{"compound": "TlAg2InS4", "space_group": "I-4", "method": "HSE", "computed band-gap energy [eV]": 0.88}
{"compound": "CaMgSi2O6 diopside", "method": "r²SCAN", "volumetric mass density [g cm⁻³]": 3.28, "decomposition energy (negative if stable) [meV/atom]": -16, "cohesive energy [eV atom⁻¹]": 6.20, "lab value": "density 3.277 g/cm³ (diopside, 298 K, X-ray diffraction)"}
{"compound": "VW2B4", "space_group": "Immm", "method": "r²SCAN", "mean atomic volume [A^3/atom]": 9.3}
{"compound": "Fe2P2O7", "space_group": "P-1", "method": "r2SCAN+U", "bulk modulus B [GPa]": 110}
{"compound": "3R-TaS2", "space_group": "R3m", "method": "optB88-vdW", "mean atomic volume [A^3/atom]": 19.8, "lab value": "TaS2 (Fmm2): volume 35.06 Å³/atom (diffraction)"}
{"compound": "Na2Pb2(SO4)3", "space_group": "I213", "method": "r²SCAN", "volumetric mass density [g cm⁻³]": 4.53, "decomposition energy (negative if stable) [meV/atom]": 25, "cohesive energy [eV atom⁻¹]": 4.37}
{"compound": "Hf4Cd3PbN2", "space_group": "P-3m1", "method": "LDA", "net spin moment [μ_B/atom]": 0.00}
{"compound": "wurtzite CdS", "method": "r2SCAN+rVV10", "volumetric mass density [g cm⁻³]": 4.79, "decomposition energy (negative if stable) [meV/atom]": -396, "cohesive energy [eV atom⁻¹]": 2.98, "lab value": "density 4.82 g/cm³ (300 K), cohesive energy 538 kJ/mol (heats of formation)"}
{"compound": "H-type La2Si2O7", "space_group": "P-1", "system": "(001) surface, against: SiC", "method": "band alignment (HSE06, as a correction to r2SCAN)", "remark": "from the mean of two faces 0.5 eV apart; about 0.9 eV more on a face of like energy", "HSE06 VBO for holes coming from cubic SiC [eV]": 0.60, "min(CBO, VBO) vs. cubic SiC (HSE06, most stable face) [eV]": 0.60}
{"compound": "Y2Rh6B", "space_group": "Fm-3m", "method": "r²SCAN", "mean atomic volume [A^3/atom]": 15.1}
{"compound": "Co5Be4Al", "space_group": "P4/mmm", "method": "r²SCAN", "net spin moment [μ_B/atom]": 0.00}
{"compound": "KLaNi4Si4", "space_group": "P4/mmm", "method": "r²SCAN", "net spin moment [μ_B/atom]": 0.00}
{"compound": "Sc2C", "space_group": "P-3m1", "system": "(0001) surface", "method": "GGA-PBEsol", "specific surface energy [J/m^2]": 0.99}
{"compound": "BaAl3", "space_group": "Cmcm", "system": "(010) face", "method": "r²SCAN", "specific surface energy [J/m^2]": 0.83}
{"compound": "TlOCN", "space_group": "Ima2", "method": "r²SCAN", "net spin moment [μ_B/atom]": 0.00}
{"compound": "Ag2MgGeSe4", "space_group": "I-4", "method": "GLLB-SC", "computed difference between the direct and fundamental band gaps (GLLB-SC) [eV]": 0.00}
{"compound": "Lu4Hf2C5", "space_group": "P-3m1", "method": "r²SCAN", "ΔE_f [eV atom⁻¹]": -0.63}
{"compound": "BeTe", "space_group": "P63mc", "method": "r2SCAN+rVV10", "ΔE_f [eV atom⁻¹]": -0.46}
{"compound": "WMo3Te8", "space_group": "P63/mmc", "method": "r2SCAN+rVV10", "G-modulus [GPa]": 30, "E-modulus [GPa]": 72}
{"compound": "La5Ag2Sb", "space_group": "I4/mcm", "system": "compare: mixture", "method": "LDA", "LDA equilibrium volume [A^3/atom]": 28.05, "E_f (LDA) [eV atom⁻¹]": -0.426, "maximum atomic moment m_max within the LDA [Bohr magnetons]": 0.00}
{"compound": "TiTaReAg", "space_group": "P4/nmm", "system": "(001) face, sites: 2", "method": "RPA, on RPBE's structures", "CO adsorption energy (RPA) [eV]": -0.42}
{"compound": "InAl2As3", "space_group": "Cc", "method": "HSE", "computed band-gap energy [eV]": 2.04}
{"compound": "Hf2Ge2TeSe", "space_group": "P4mm", "method": "r2SCAN+rVV10", "volumetric mass density [g cm⁻³]": 9.53, "decomposition energy (negative if stable) [meV/atom]": 20, "cohesive energy [eV atom⁻¹]": 5.36, "DOS at the Fermi level [per eV per atom]": 0.09}
{"compound": "NiSc3O6", "space_group": "P-1", "method": "r²SCAN", "volumetric mass density [g cm⁻³]": 4.30, "decomposition energy (negative if stable) [meV/atom]": 36, "cohesive energy [eV atom⁻¹]": 6.50}